Simulation summary

Q: What does DFT-PBEsol give for half-Heusler LuNiSb (remark: without LO-TO splitting)?
A: The top optical phonon is 196 cm-1.

Q: What does PET-OMAD-S (machine-learned potential) give for CaZrN2 (R-3m) (remark: without LO-TO splitting)?
A: The top optical phonon is 609 cm-1.

Q: What does DFT-r2SCAN give for SiS2 (Pna21) (remark: without LO-TO splitting)?
A: The top optical phonon is 572 cm-1.
Measurements on SiS2 (bulk chain structure of edge-sharing tetrahedra, Ibam) find a highest zone-centre phonon of 630 cm⁻¹ (Raman).

Task: estimate the DFT-PBEsol result for CaZnF4 (I41/a) (remark: without LO-TO splitting).
Answer: top optical phonon 471 cm-1
When it is measured, the highest zone-centre phonon is 474 cm⁻¹ (scheelite, single crystal, 300 K, Raman scattering).

Q: What does rVV10 give for InAlTe2 (Cm) (remark: without LO-TO splitting)?
A: The top optical phonon is 327 cm-1.

Q: What does vdW-DF-cx give for Cs2NaAlF6 (Fm-3m) (remark: without LO-TO splitting)?
A: The top optical phonon is 532 cm-1.

Task: estimate the HISS result for RhB (P63/mmc) (remark: without LO-TO splitting).
Answer: top optical phonon 589 cm-1

Q: What does DFT-PBEsol give for Fe2CoIr6 (P-31m) (under biaxial strain of +4.5% in the (0001) plane, other dimensions fixed) (remark: without LO-TO splitting)?
A: The top optical phonon is 256 cm-1.

Q: What does MACE-MPA-0 (machine-learned potential) give for Au3Ag4 (Immm) (under uniaxial strain of +2.4% in the [010] direction) (remark: without LO-TO splitting)?
A: The top optical phonon is 133 cm-1.

Task: estimate the r2SCAN+D3(BJ) result for cubic NO2 (Im-3) (remark: without LO-TO splitting).
Answer: top optical phonon 1799 cm-1
As measured, it has a highest zone-centre phonon of 1724 cm⁻¹ (Raman).

Task: estimate the DFT-PBEsol result for BiAlO3 (P4mm) (remark: without LO-TO splitting).
Answer: top optical phonon 681 cm-1

Task: estimate the vdW-DF2 result for PdCoO2 delafossite (remark: without LO-TO splitting).
Answer: top optical phonon 627 cm-1
As measured, PdCoO2 (R-3m) has a highest zone-centre phonon of 730 cm⁻¹ (delafossite, single crystal).

Task: estimate the DFT-HSE06 result for BeCuGaTe3 (Cm) (remark: without LO-TO splitting).
Answer: top optical phonon 471 cm-1

Task: estimate the DFT-PBEsol result for LaAgO (P4/nmm) (remark: without LO-TO splitting).
Answer: top optical phonon 445 cm-1

Q: What does DFT-PBEsol give for SrBi2ZrO6 (R3) (remark: without LO-TO splitting)?
A: The top optical phonon is 604 cm-1.

Task: estimate the DFT-PBEsol result for CaCd2O3 (P-3m1) (remark: without LO-TO splitting).
Answer: top optical phonon 462 cm-1